* PdAsS (Pca21, no. 29): PBEsol density 6.82 g/cm^3, N(EF) 0.57 per eV per atom
* MoBeB (P-6m2, no. 187): phonons alone in PBEsol, at 300 K electronic mean free path ℓ at T = 300 K 11.9 nm
* Li5NiN2 (Pmmm, no. 47): r²SCAN (remark: the magnetic order is undecided) net spin moment 0.12 μ_B/atom
* Li8TeO6 (R-3, no. 148): r²SCAN maximum eigenvalue of the hole effective-mass tensor 7.82 mₑ, vertical energy spacing from the valence band edge to the next band below 2.33 eV, minimum energy separation to the next conduction band for states near the CBM 0.54 eV, minimum splitting between the top two valence bands near the VBM 2.13 eV
* copper(I) tetracyanoborate (CuBC4N4) (P-43m, no. 215): r2SCAN+rVV10 density 1.91 g/cm^3, energy above the lowest-energy combination of other phases 516 meV per atom, crystal binding energy relative to isolated atoms 5.82 eV atom⁻¹ [lab value: density = 1.94 g/cm³ (experimental density, not X-ray)]
* dimolybdenum carbide (Mo2C) (P-31m, no. 162): PBEsol e-ph-limited resistivity at 300 K, minimised over current direction 40.01 μΩ·cm, ratio of the largest to the smallest principal resistivity 1.07, electron-phonon resistivity at 77 K in the Ziman approximation 5.24 μΩ·cm, temperature coefficient of the phonon-limited resistivity at 300 K 0.40 % per K, Drude relaxation time at 300 K 5.6 fs, Drude plasma frequency ωp from PBEsol 4.64 eV
* ZnNBr2 (P2/m): r2SCAN+D4 formation energy per atom -0.63 eV atom⁻¹
* BaHf3P4 (R-3m): PBE net spin moment 0.00 μ_B/atom
* Li2MgPdO3 (Pmmm): r²SCAN net spin moment 0.00 μ_B/atom
* Sr4OI3Br3 (P63mc, no. 186): r²SCAN algebraically smallest principal piezoelectric strain constant under a polar-axis field 1.0 pC/N, maximum thickness-shear mode (TSM) coupling k² 2.5 %, largest thin-film transverse piezoelectric coefficient e31,f 0.17 C m⁻², maximum energy harvesting figure of merit e31,f²/ε 0.3 GPa
* Zr5CoBi3 (P63/mcm): a learned potential, Reuss's bound at 300 K, on a structure that the potential relaxed and DFT didn't MLIP-predicted bulk modulus (Reuss average) at 300 K 108.9 GPa
* CsICl2 (R-3m): r2SCAN+rVV10 V/N 34.3 Å^3/atom [lab value: volume = 35.27 Å³/atom (diffraction)]
* BaRu2Sn2 (Fddd): r²SCAN ⟨σ_abs⟩/V over the 400–700 nm band for a small sphere in H₂O 19.6 μm² per μm³
* ScAg4 (I4/m, no. 87): r²SCAN density 8.92 g/cm^3, energy above the lowest-energy combination of other phases -12 meV per atom, crystal binding energy relative to isolated atoms 3.29 eV atom⁻¹, N(EF) 0.36 per eV per atom
* NaCaI3 (R3c, no. 161): r2SCAN+rVV10 density 3.86 g/cm^3, energy above the lowest-energy combination of other phases 28 meV per atom, crystal binding energy relative to isolated atoms 3.21 eV atom⁻¹
* zirconium monoiodide (ZrI) (P4/nmm, no. 129): r2SCAN+rVV10 net spin moment 0.00 μ_B/atom
* LiUSiO5 (Cc, no. 9): PBEsol+U low-frequency dielectric constant 9.6
* TlSbSe2 (R-3m): HSE06 theoretical bandgap 0.19 eV [lab value: TlSbSe2 (monoclinic, P21): band gap = 0.82 eV (single crystal)]
* CaHgO2 (R-3m, no. 166), temperature: 300, bands: hse06, doping: 19: Boltzmann transport at a constant relaxation time (r2SCAN's bands fitted to HSE06's, with spin-orbit coupling) thermopower at 300 K for 10¹⁹ cm⁻³ hole doping within the constant scattering time approximation 364 uV/K, conductivity mass of holes (p = 10¹⁹ cm⁻³, T = 300 K) 1.50 mₑ, Fermi surface complexity factor at a hole concentration of 10¹⁹ cm⁻³ and 300 K 1.2, p-type power factor maximised over carrier concentration at 300 K for a 10 fs scattering time 10.1 μW/(cm K²), (S²σ)_max for hole doping along the highest-PF axis (CRTA, τ = 10 fs, T = 300 K) 18.7 μW/(cm K²), p-type power factor anisotropy at 300 K (best-axis peak over worst-axis value at the same doping) 3.3
* Na2MgSiS4 (Pc, no. 7): a learned potential, harmonic, on a structure that the potential relaxed and DFT didn't lowest Γ-point optical phonon frequency from a machine-learned potential (negative if imaginary) 67 cm^-1, ω_max(Γ) (MLIP, no LO-TO splitting) 560 cm^-1, phonon ω_min over cell-doubling q (ML potential, < 0 if imaginary) -23 cm^-1, wavenumber of the largest imaginary mode from a machine-learned force field (written as negative, 0 if absent) -23 cm^-1, phonon ω_max (MLIP) 582 cm^-1
* Dy3Hg2CdSn2 (Cmcm): PBEsol PBEsol orientation-averaged coefficient of linear thermal expansion α at 300 K in the full quasiharmonic approximation 16.6 ×10⁻⁶ K⁻¹, fraction of the positive expansion contribution compensated by NTE modes (mode Grüneisen parameter γi < 0) at 300 K, calculated with PBEsol 0.0 %
* RbNaP3 (Fmmm, no. 69): r²SCAN maximum eigenvalue of the hole effective-mass tensor 1.638 mₑ, vertical energy spacing from the valence band edge to the next band below 1.09 eV, conduction-band complexity factor 1.7
* RaBaNi2O6 (P-6m2, no. 187), temperature: 300: Boltzmann equation in r2SCAN+U directionally averaged κL at 300 K (BTE, r2SCAN+U) 15.40 W m-1 K-1, proportion of κ_lat due to intermode phonon tunnelling at 300 K (Boltzmann transport, r²SCAN+U) 2 %
* ThIr (Pnma, no. 62): PBEsol, fully quasi-harmonic PBEsol orientation-averaged coefficient of linear thermal expansion α at 300 K in the full quasiharmonic approximation 6.7 ×10⁻⁶ K⁻¹